GGA-PBE predicts that Zr3Nb2WN6 (No. 65) (remark: doubtful: it includes the strain energy of another functional's geometry) has an E_f of -1.15 eV atom⁻¹.
r²SCAN predicts that LaAlO3 (No. 74) has an E_f of -3.69 eV atom⁻¹. Measurements on LaAlO3 (perovskite, R-3c) find a formation enthalpy of -1801.6 kJ/mol (298 K).
PET-MAD-S 1.6 (machine-learned potential) gives TiMoRu2 (No. 123) an E_f of -0.32 eV atom⁻¹.
LDA gives PbS (No. 63) an E_f of -0.59 eV atom⁻¹. When PbS (Fm-3m) is measured, the formation enthalpy is -100 kJ/mol (298 K).
LDA gives Ge2Si3 (C2/m) (remark: doubtful: it includes the strain energy of another functional's geometry) an E_f of 0.01 eV atom⁻¹.
GGA-PBEsol gives GdB6 (No. 221) an E_f of -0.46 eV atom⁻¹.
LDA gives beta-Sn3N4 an E_f of -0.01 eV atom⁻¹.
LDA gives AlN (No. 194) (remark: doubtful: it includes the strain energy of another functional's geometry) an E_f of -1.51 eV atom⁻¹. As measured, AlN (hexagonal, P63mc) has a formation enthalpy of -318 kJ/mol (298.15 K).
GGA-PBE gives epsilon-GaSe (remark: doubtful: it includes the strain energy of another functional's geometry) an E_f of -0.58 eV atom⁻¹. In experiments on it, the formation enthalpy is -159 kJ/mol (298 K).
r²SCAN predicts that TaWPt2Te8 (P2/m) (remark: doubtful: it relaxed to a cell whose proportions differ from the given one's by over 8%) has an E_f of -0.19 eV atom⁻¹.
MACE-MPA-0 (machine-learned potential) gives InGaBSb3 (Cm) an E_f of 0.18 eV atom⁻¹.
RPBE gives NiCu2Al (No. 216) an E_f of -0.26 eV atom⁻¹.
GGA-PBE predicts that PbZnTe2 (No. 156) has an E_f of -0.31 eV atom⁻¹.
SCAN predicts that Al2PSb (R3m) (remark: doubtful: it includes the strain energy of another functional's geometry) has an E_f of -0.38 eV atom⁻¹.
r²SCAN predicts that SbO2 (No. 136) has an E_f of -1.30 eV atom⁻¹. In the lab, Sb2O4 (orthorhombic, Pna21) shows a formation enthalpy of -214 kcal/mol (298 K).
GGA-PBEsol predicts that cubic Bi2Sn2O7 has an E_f of -1.55 eV atom⁻¹.
LDA gives YInN2 (No. 123) an E_f of -1.06 eV atom⁻¹.
MACE-MPA-0 (machine-learned potential) gives LaLuO3 (P21/m) an E_f of -3.65 eV atom⁻¹.
PET-OMat-S (machine-learned potential) predicts that NiCoSi2 (No. 123) has an E_f of -0.35 eV atom⁻¹.
GGA-PBEsol gives TaTiRu2Co2 (No. 44) an E_f of -0.21 eV atom⁻¹.
GGA-PBE gives HfO2 (No. 137) an E_f of -3.44 eV atom⁻¹. When HfO2 (phase not stated) is measured, the formation enthalpy is -271.1 kcal/mol (298 K).
LDA gives CrMoCSi (No. 160) (remark: doubtful: it includes the strain energy of another functional's geometry) an E_f of -0.17 eV atom⁻¹.
PET-OMat-S (machine-learned potential) predicts that Pd3Nb2S8 (No. 55) has an E_f of -0.70 eV atom⁻¹.
r²SCAN predicts that Sn2CTe6 (No. 21) has an E_f of 0.46 eV atom⁻¹.
PET-OMAD-S (machine-learned potential) predicts that YSc3AlN5 (No. 8) has an E_f of -1.79 eV atom⁻¹.
GGA-PBE predicts that W3ReS6Se2 (P3m1) (remark: doubtful: it includes the strain energy of another functional's geometry) has an E_f of -0.64 eV atom⁻¹.
LDA gives Cr2SeTe (Amm2) (remark: doubtful: it includes the strain energy of another functional's geometry) an E_f of -0.05 eV atom⁻¹.
r²SCAN predicts that Cd2Si2Sb3I3 (No. 8) (remark: doubtful: it includes the strain energy of another functional's geometry) has an E_f of -0.10 eV atom⁻¹.
GGA-PBE predicts that ScAlO3 (No. 146) (R3 ordered phase, 62% dissimilar pairs) (remark: doubtful: it includes the strain energy of another functional's geometry) has an E_f of -3.19 eV atom⁻¹.
GGA-PBEsol gives ZrMoN2 (No. 187) an E_f of -1.07 eV atom⁻¹.
AM05 gives AuCuCd2Si2 (No. 22) (remark: doubtful: it includes the strain energy of another functional's geometry) an E_f of 0.15 eV atom⁻¹.
PBE+U predicts that SrV3O7 (No. 59) has an E_f of -2.71 eV atom⁻¹.